{"compound": "AlIn3P3As", "space_group": "Amm2", "method": "PBE+D3", "theoretical band-gap energy [eV]": 0.8}
{"compound": "In4Te2SeS", "space_group": "Pm", "method": "DFT-LDA", "theoretical band-gap energy [eV]": 0.2}
{"compound": "AuCuHgI4", "space_group": "P222", "method": "HSE", "theoretical band-gap energy [eV]": 1.4}
{"compound": "chalcopyrite silver aluminium selenide(110) slab", "system": "8.4 Å slab", "method": "HSE06@PBE", "theoretical band-gap energy [eV]": 2.7, "experiment": "bulk AgAlSe2 (chalcopyrite, I-42d): band gap 2.55 eV"}
{"compound": "Al4BP5", "space_group": "Cm", "method": "HSE06@PBE", "theoretical band-gap energy [eV]": 1.9}
{"compound": "orthorhombic germanium monosulfide", "system": "two-dimensional structure, 1L", "method": "PBE0@PBE", "theoretical band-gap energy [eV]": 3.1, "experiment": "GeS (Pnma): band gap 1.6 eV (nanostructure, 60 layers, absorption edge)"}
{"compound": "α-germanium selenide", "space_group": "Pnma", "system": "two-dimensional structure, 4 monolayers", "method": "r²SCAN", "theoretical band-gap energy [eV]": 1.0, "experiment": "GeSe (Pnma): band gap 1.26 eV (nanostructure, 4 layers, diffuse reflectance)"}
{"compound": "LiCuHf2Se5", "space_group": "Cmcm", "system": "sheet, 1 layer", "method": "HSE", "theoretical band-gap energy [eV]": 1.2}
{"compound": "tetragonal silicon disulfide(110) slab", "space_group": "I-42d", "system": "7.8 Å slab", "method": "GGA-PBEsol", "theoretical band-gap energy [eV]": 2.3}
{"compound": "TiVO4(010) slab", "space_group": "Cmmm", "system": "9.7 Å slab", "method": "DFT-LDA", "theoretical band-gap energy [eV]": 0.0}
{"compound": "dibarium silicide(111) slab", "space_group": "Fm-3m", "system": "4.6 Å slab", "method": "HSE", "theoretical band-gap energy [eV]": 0.4}
{"compound": "MnC2O6", "space_group": "P21/c", "system": "two-dimensional structure, 1L", "method": "LDA+U", "theoretical band-gap energy [eV]": 1.6}
{"compound": "HfTiC2(10-10) slab", "space_group": "R-3m", "system": "4.6 Å slab", "method": "GGA-PBEsol", "theoretical band-gap energy [eV]": 0.0}
{"compound": "NbWCr2N2(110) slab", "space_group": "P4mm", "system": "6.4 Å slab", "method": "GGA-PBE", "remark": "doubtful", "theoretical band-gap energy [eV]": 0.0}
{"compound": "tetragonal scheelite BVO", "method": "rSCAN", "theoretical band-gap energy [eV]": 2.3}
{"compound": "tantalum phosphide(11-20) slab", "space_group": "P-6m2", "system": "9.9 Å slab", "method": "RPBE", "theoretical band-gap energy [eV]": 0.0, "experiment": "bulk TaP (I41md): band gap 0 eV (metallic, no gap)"}
{"compound": "hafnium diselenide", "space_group": "P21/c", "method": "GGA-PBE", "theoretical band-gap energy [eV]": 0.5, "experiment": "HfSe2 (P-3m1): band gap 1.1 eV"}
{"compound": "Ga3AlN4", "space_group": "P3m1", "system": "(11-20) surface, 7.9 Å film", "method": "GGA-PBEsol", "theoretical band-gap energy [eV]": 1.9, "experiment": "Ga3AlN4 (alloy, P63mc): band gap 3.95 eV (film, 106 nm, 300 K, spectroscopic ellipsometry)"}
{"compound": "La3AgSiS7", "space_group": "P63", "method": "HSE06@PBE", "theoretical band-gap energy [eV]": 3.1}
{"compound": "Sn2SiGe3(11-20) slab", "space_group": "P3m1", "system": "8.4 Å layer with hydrogen surface passivation", "method": "DFT-LDA", "theoretical band-gap energy [eV]": 1.0}
{"compound": "MgZn3O4(11-20) slab", "space_group": "R-3m", "system": "7.6 Å slab", "method": "HSE03", "remark": "doubtful: the step to a band edge, which was taken from another method's bands, may not hold here", "theoretical band-gap energy [eV]": 1.4, "experiment": "MgZn3O4 (alloy, P63mc): band gap 3.83 eV (film, optical absorption)"}
{"compound": "SnPbGe2(11-20) slab", "space_group": "P3m1", "system": "6.7 Å slab", "method": "PBE+D3", "theoretical band-gap energy [eV]": 0.0}
{"compound": "tungsten disulfide", "space_group": "P63/mmc", "system": "two-dimensional structure, 5 monolayers", "method": "HSE06@PBE", "theoretical band-gap energy [eV]": 1.5, "experiment": "WS2 (monolayer, P63/mmc): band gap 2.41 eV (monolayer, 20 K, reflectance contrast spectroscopy)"}
{"compound": "ScSbSe2Te", "system": "two-dimensional structure", "method": "HSE", "theoretical band-gap energy [eV]": 1.1}